Simulation summary

r²SCAN run on NaV₂F₇ [Cmmm] finished: calculated band gap on the k-point mesh, which may exceed the true gap (0 if below 0.1 eV) = 1.54 eV
revPBE run on Ba₂CoS₂Br₂ [I4/mmm], in the ferromagnetic phase finished: V/N = 29 Å3/atom
vdW-DF-C09 run on SnGe [P6₃/mmc] (remark: without LO-TO splitting) finished: ω_max(Γ) = 137 cm-1
PBEsol run on alpha-Al₂O₃, under an applied pressure of 6 GPa finished: V/N = 8 Å3/atom; vs experiment: Al2O3 (R-3c) at ambient pressure: volume 8.47 Å³/atom (diffraction)
GW (G₀W₀@PBE) run on galena (PbS), +2.4% strain along [001], no Poisson relaxation finished: calculated bandgap energy = 0.7 eV; vs experiment: unstrained PbS (NaCl type, Fm-3m): band gap 0.42 eV (300 K, direct)
PET-OMat-S (machine-learned potential) run on CdZnSeTe [P3m1] (remark: without LO-TO splitting) finished: ω_max(Γ) = 171 cm-1
rigid-ion Morse (force field) run on Li₂Sr₂Mg₂O₅ [P3̄m1] finished: bulk modulus B = 111 GPa
PBE run on Cu3In2GaO6 [C2/m] finished: electron effective mass m* = 0.48 m₀